DFT results

Task: estimate the GGA-PBEsol result for the IrRhCoCu (11-20) surface (P3m1, no. 156) (film 5.3 angstroms in thickness).
Answer: density of states N(E) averaged over approximately E_F ± 0.2 eV 1.336 states/eV per atom, spin polarisation near the Fermi level -14.30 % and highest spin moment of any atom 1.920 μB

Q: What does r²SCAN give for the Zr4CoNi (100) surface (I422, no. 97) (film 9.5 angstroms in thickness)?
A: The specific surface energy is 1.9 J/m².

Task: estimate the r²SCAN result for Al replacing Ge (site 2 of 6) in ordered Sn0.3Ge0.6Si0.1 (Cm, no. 8) (substituted fraction x = 1/18).
Answer: substitution energy E_sub 0.1 eV

Task: estimate the PBEsol+DMFT result for MgVGe (P4/nmm).
Answer: highest long-lived on-site d-electron moment in the paramagnetic (PM) phase 0.306 μB, largest unscreened (instantaneous) d-shell local moment 1.918 μB and quasiparticle mass enhancement 1/Z 1.360

Task: estimate the LDA result for Co3TlInO8 (Cm) (remark: doubtful: it includes the strain energy of another functional's geometry).
Answer: ΔH_f -1.4 eV/atom

Task: estimate the rev-vdW-DF2 result for the Ta3Mo8 (110) surface (C2/m, no. 12) (film 8.3 angstroms in thickness).
Answer: density of states N(E) averaged over approximately E_F ± 0.2 eV 0.808 states/eV per atom

Q: What does GGA-PBEsol give for Hf5Zr2N7 (I4/mmm, no. 139)?
A: The elastic modulus C33 is 633.8 GPa, the elastic modulus C44 is 128.5 GPa and the Hill-averaged Poisson ratio is 0.245.

Q: What does r²SCAN give for a neutral Sb-site vacancy (site 3 of 3) in GaAl5As3Sb3 (Pm, no. 6) (cell size N_atoms = 24)?
A: The mean outward displacement of first-shell atoms from the defect site is -0.223 Å and the max. displacement of host atoms is 0.676 Å.

Task: estimate the GGA-PBEsol result for Bi substituting for Si (site 1 of 3) in VNi2Si3 (P-4m2) (8.33% Bi).
Answer: unit-cell edge length a 3.832 Å, cell parameter along the c axis 5.599 Å, mean distance between the dopant and its 4 nearest neighbours 2.516 Å and atomic volume change ΔΩ/Ω_0 4.327 %

Q: What does r²SCAN give for As replacing Te (next to 3 Cd and 1 Mg) in Mg2Cd2STe3 (P1, no. 1) (substituted fraction x = 1/12)?
A: The substitution energy E_sub is 1.7 eV.

Q: What does PET-OMAD-S+D3(BJ) (machine-learned potential) give for Sr2TeH2 (I4/mmm, no. 139)?
A: The frequency of the lowest Γ-point optical mode (negative values denote imaginary frequencies) is 104.3 cm^-1.

Q: What does GGA-PBEsol give for a neutral Y-site vacancy in YCu3Ga2 (Cmmm, no. 65) (cell size N_atoms = 36)?
A: The density of states N(E) averaged over approximately E_F ± 0.4 eV is 0.395 states/eV per atom.

Q: What does HSE06 give for the LaIr2Ge2 (100) surface (P4/nmm, no. 129) (film 4.3 angstroms in thickness)?
A: The density of states N(E) averaged over approximately E_F ± 0.2 eV is 0.312 states/eV per atom.

Q: What does HSE06 give for the Y2SSeH2 (11-20) surface (P-3m1, no. 164) (film 3.8 angstroms in thickness)?
A: The specific surface energy is 0.7 J/m².

Q: What does rVV10 give for a sheet of Sn2Te3 (R-3m, no. 166) (3-layer slab) (remark: doubtful)?
A: The energy of cleavage is 0.5 J/m².

Q: What does PBEsol+DMFT give for the (11-20) surface of PbMn2O6 (P-31m) (7.4 Å film) (remark: not the ground state)?
A: The highest long-lived on-site d-electron moment in the paramagnetic (PM) phase is 2.840 μB and the largest unscreened (instantaneous) d-shell local moment is 3.071 μB.

Experiment gives CuBS2 (I-42d) a band gap of 3.61 eV (powder, UV-Vis diffuse reflectance).
Task: estimate the HSE06 result for CuBS2 (P21, no. 4).
Answer: theoretical energy gap 2.0 eV

Q: What does r2SCAN+SOC give for Ge substituting for Si (8-fold site) in Nb5Si4 (P63/mcm) (1 in 16)?
A: The density of states N(E) averaged over approximately E_F ± 0.4 eV is 0.508 states/eV per atom.

Task: estimate the r2SCAN+rVV10 result for the WCo2Ni (100) surface (I4/mmm, no. 139) (film 5.4 angstroms in thickness).
Answer: work function 4.9 eV

Task: estimate the GGA-PBEsol result for MgAu4CuAl2 (R-3m) (remark: doubtful).
Answer: density of states N(E) averaged over approximately E_F ± 0.4 eV 0.256 states/eV per atom

Task: estimate the r²SCAN result for the CaLaCuTe3 (110) surface (P21/m, no. 11) (film 7.7 angstroms in thickness).
Answer: specific surface energy 0.4 J/m²

Task: estimate the GAM result for Sn3P4 (R-3m, no. 166).
Answer: theoretical energy gap 0.0 eV

Q: What does HSE06 give for a neutral Cu-site vacancy (site 3 of 3) in Ni2Cu5Al (Pbam, no. 55) (cell size N_atoms = 32)?
A: The density of states N(E) averaged over approximately E_F ± 0.4 eV is 0.235 states/eV per atom.

Q: What does HSE06 give for Cd replacing Zn in ZnGaAlS4 (I-4, no. 82) (substituted fraction x = 1/5)?
A: The theoretical widest band gap in the vicinity of the Fermi level is 3.942 eV and the theoretical ε(lowest unoccupied) − ε(highest occupied) is 3.942 eV.